Simulation summary

PET-OMat-S (machine-learned potential) run on Fe6Co4MnNi intermetallic [C2/m] finished: average volume per atom = 11.4 Å^3/atom
rVV10 run on SiTe [Cmc21], -2% biaxial strain in the (010) plane finished: average volume per atom = 28.8 Å^3/atom
PBEsol run on Cl6CsCuPdRb [I-4m2] finished: average volume per atom = 23.3 Å^3/atom
HSE06 run on Ti2Ru3Al intermetallic [P4/mmm], under biaxial strain of +2.4% in the (001) plane finished: average volume per atom = 14.4 Å^3/atom
GFN1-xTB (tight binding) run on fcc Ir [Fm-3m], +1.6% [110] uniaxial strain finished: average volume per atom = 15.4 Å^3/atom; vs expt.: unstrained Ir (Fm-3m): volume = 14.15 Å³/atom (diffraction)
MS2 run on MgPd2Ga [Fm-3m] finished: average volume per atom = 14.7 Å^3/atom
PBEsol run on AsCuGa2S2 [I-4m2], -1% [100] uniaxial strain finished: average volume per atom = 19.6 Å^3/atom
LDA run on Ti5Ta [P-62m] finished: average volume per atom = 16.4 Å^3/atom